We ran r2SCAN on Ti2ON2 in P1 and found that its calculated smallest direct gap is 1.34 eV.
We ran the study of doping limits (r2SCAN+rVV10, against HSE06's band edges) on AlSiTe3 in P-31m and found that its p-type doping limit above the VBM is 0.05 eV and its n-type doping limit below the conduction band minimum is 0.019 eV.
We ran r2SCAN on Sr2CuSn3 in Fmmm and found that its density is 5.55 g/cm^3, its energy above the convex hull of competing phases is 11 meV atom⁻¹, its cohesive energy E_c is 3.44 eV per atom and its Fermi-level density of states is 0.20 per eV per atom.
When LiDy4S5 in I4/m is calculated with r2SCAN+rVV10, the bulk modulus B_0 is 92 GPa.
When a substitutional Pb impurity at the As site in ordered Ga0.875Al0.125As in F-43m is calculated with the study of a defect (r2SCAN, against HSE06's band edges), the ΔE_f of the defect at midgap under optimal growth conditions for its formation is 1.45 eV and the mid-gap defect formation energy minimised over sites and allowed chemical potentials is 1.45 eV.
When the (10-12) surface of Ca2VO3 in P-3m1 is calculated with r2SCAN+U, the cation-site NH3 adsorption energy is -0.70 eV.
When the (10-12) facet of ThHg2 in P63/mmc is calculated with r2SCAN, the vacuum work function is 3.7 eV.
When K3NbTe4 in Pnma is calculated with r2SCAN+rVV10, the net magnetization is 0.0 Bohr magnetons per atom.
We ran DD-r2SCANH with spin-orbit coupling on Ag2HgSiSe4 in I-4 and found that its calculated E_g is 1.4 eV.
When Tm3P2 in P-3m1 is calculated with r2SCAN+rVV10, the shear modulus is 44 GPa and the modulus of elasticity in tension is 110 GPa.
When Ga2GeTe in I-42d (carriers: electrons) is calculated with HSE06 with spin-orbit coupling where it matters, over all directions, the electron effective mass is 0.06 mₑ.
Experiment gives Sb2Te3 (R-3m) a formation enthalpy of -56.5 kJ/mol (rhombohedral, 298 K). We ran HSE06+D3 on Sb2Te3 in R-3m and found that its heat of formation is -0.1 eV per atom.
When MnFeB2 (alloy, Pnma) is measured, the saturation moment per atom is 0.6816 μB (magnetometry). When MnFeB2 in Pmc21 is calculated with r2SCAN, the net magnetization is 1.1 Bohr magnetons per atom.
When Dy3S2Cl5 in Pnma is calculated with r2SCAN+rVV10, the heat of formation is -2.6 eV per atom.
We ran r2SCAN+rVV10 on CsCOF3 in P21/c and found that its bulk modulus B_0 is 15 GPa.
We ran r2SCAN on LiCa3OsO6 in R-3c and found that its shear modulus is 62 GPa and its modulus of elasticity in tension is 157 GPa.